## Be3Hg2Se3Te2 (Cm)
PET-OMat-S (machine-learned potential) results
G<sub>VRH</sub>: 24.19 GPa
polycrystalline Young's modulus (Hill): 62.26 GPa
Hill-averaged Poisson ratio: 0.287
longitudinal sound speed in the polycrystalline material: 3.570 km s⁻¹
polycrystalline shear wave velocity: 1.951 km s⁻¹
Debye temperature (elastic): 224.4 K

## TaNbAsP (Cm, No. 8)
PET-MAD-S 1.6 (machine-learned potential) results
polycrystalline shear wave velocity: 3.217 km s⁻¹
Debye temperature (elastic): 416.2 K

## Pb<sub>4</sub>SiGe<sub>3</sub> (P3m1, No. 156), biaxially strained by -0.75% in the (10-10) plane
AM05 results
electronic DOS in a window of about ±0.2 eV centered on the Fermi energy: 0.161 states/eV per atom
strain energy: 1.033 meV per atom
mean in-plane stress σ<sub>∥</sub> (positive = tensile): -0.626 GPa

## beta-cristobalite SiO<sub>2</sub> (I-42d, No. 122), biaxially strained by +4.5% in the (100) plane
non-SCC DFTB (tight binding) results
atomic volume: 15.6 Å^3/atom
experiment: unstrained SiO2 (P3121): volume 12.62 Å³/atom (diffraction)

## CsKRb2Br4F4 (Amm2)
DFT (LDA) results
average electron effective mass: 1.00 m0

## PdIn2 (I4/mcm)
DFT-PBEsol results
enthalpy of formation: -0.42 eV per atom

## Cs<sub>2</sub>AuBr (P4/mmm, No. 123)
WC results
atomic volume: 37.1 Å^3/atom

## CaCu3B (P-6m2)
hybrid DFT (HSE06) results
calculated band gap E<sub>g</sub>: 0.00 eV

## V4Ru6ZnIn (I4/mmm)
DFT (r2SCAN) results
electronic DOS in a window of about ±0.4 eV centered on the Fermi energy: 0.796 states/eV per atom
mixing enthalpy with respect to P4/mmm V<sub>2</sub>Ru<sub>3</sub>Zn and P4/mmm V<sub>2</sub>Ru<sub>3</sub>In: 2.579 meV per atom

## B4AlSb3As2 (Imm2), +2.25% uniaxial strain along [001], other dimensions held
SCAN+rVV10 results
electronic DOS in a window of about ±0.2 eV centered on the Fermi energy: 0.066 states/eV per atom

## Ti<sub>3</sub>Pt<sub>2</sub>PdZn<sub>2</sub>Al (Amm2, No. 38)
SevenNet-l3i5 (machine-learned potential) results
G<sub>VRH</sub>: 37.39 GPa
polycrystalline Young's modulus (Hill): 103.3 GPa
Hill-averaged Poisson ratio: 0.381
longitudinal sound speed in the polycrystalline material: 4.514 km s⁻¹
polycrystalline shear wave velocity: 1.978 km s⁻¹
Debye temperature (elastic): 267.2 K

## TiFeCoSi (F-43m, No. 216), +1.5% biaxial strain in (001), no Poisson relaxation
DFT (r2SCAN) results
electronic DOS in a window of about ±0.2 eV centered on the Fermi energy: 0.410 states/eV per atom
average band velocity magnitude at E<sub>F</sub>: 2.781 10⁵ m/s
spin polarization P close to the Fermi level: 98.46 %
maximum spin magnetic moment on a single atom: 0.802 μ_B
strain energy: 7.891 meV per atom
mean in-plane stress σ<sub>∥</sub> (positive = tensile): 7.046 GPa

## Cu<sub>2</sub>NiSnO<sub>4</sub> (P2/m, No. 10)
PBEsol+U results
net magnetization: 0.25 μB per atom

## BeLiVO<sub>4</sub> (I-4, No. 82)
r2SCAN+D3(BJ) results
static k value: 7.2

## LuYRu<sub>2</sub>Si<sub>2</sub> (P4mm, No. 99)
MS-B86bl results
electronic DOS in a window of about ±0.2 eV centered on the Fermi energy: 0.566 states/eV per atom

## Ag<sub>3</sub>AsSe<sub>4</sub> (P-43m, No. 215)
SCAN+rVV10 results
enthalpy of formation: -0.02 eV per atom